Computed values

Sr2ZnCd3Ga2Si2 [C2]; SG4; E_form -0.33 eV/atom
beta-HgCu₂I₄, -1.5% uniaxial strain along [001]; HSE; calculated lowest direct band-gap energy E_dir 1.950 eV; total energy per atom referenced to zero strain 0.372 meV atom⁻¹; uniaxial stress (+ tensile, − compressive) -0.244 GPa; vs lab value: HgCu2I4 (I-42m): band gap = 1.96 eV (film, optical measurement)
orthorhombic Pb₂Sb₂O₄BrCl [Amm2], +1.6% uniaxial strain along [001]; r²SCAN; lowest optical phonon frequency at Γ (imaginary shown as negative) 56.02 cm^-1; average high-frequency dielectric constant 5.297; mean long-wavelength refractive index 2.301
hexagonal SnNi [P6₃/mmc]; SCAN; density of states within about 0.2 eV of the Fermi energy 0.481 states/eV per atom; average v_F 7.505 10⁵ m/s
tetragonal Bi₂Sr₂Ba₂O [I4/mmm]; HSE12+SOC; reciprocal of the direction-averaged inverse hole effective mass 0.187 mₑ; isotropic shear modulus μ (Hill approximation) 22.62 GPa; polycrystalline Young's modulus (Hill) 56.41 GPa; elastic stiffness constant C11 76.29 GPa; elastic stiffness constant C12 17.23 GPa; elastic stiffness constant C13 22.78 GPa
orthorhombic GaCuRhCa₂ [Imm2]; MACE-MPA-0 (machine-learned potential); lowest optical phonon frequency at Γ (imaginary shown as negative) 82.93 cm^-1
HgMgSe2 [P3m1]; r²SCAN; ρ_calc 5.689 g cm⁻³; average nearest-neighbour interatomic distance 2.615 Å; unit-cell parameter a 4.301 Å; c lattice constant 13.95 Å; average nearest-neighbor distance at the 4-coordinate Mg site 2.594 Å
tetragonal BeLi₂SiSe₄ [I4̄]; GGA-PBEsol; conduction-band effective mass 0.41 mₑ
cubic RhVTaTi [F4̄3m]; HSE; density of states within about 0.2 eV of the Fermi energy 0.937 states/eV per atom; average v_F 3.013 10⁵ m/s
tetragonal Ba₂AsCl [P4/mmm]; HSE; volume per atom 36.0 A^3/atom
monoclinic NbYO₄ [P2/c]; HSE; unit-cell parameter a 5.095 Å; length of lattice vector b 5.434 Å; c lattice constant 5.294 Å; ρ_calc 5.599 g cm⁻³; average nearest-neighbour interatomic distance 1.959 Å; β angle of the conventional unit cell 95.97 degrees; vs lab value: NbYO4 (C2/c): density = 5.52 g/cm³
ZnO [P63mc]; AK13; average high-frequency dielectric constant 3.821; mean long-wavelength refractive index 1.955; vs lab value: ZnO (hexagonal, P63mc): refractive index = 2.02 (anisotropic); ZnO (wurtzite, P63mc): electronic permittivity = 3.75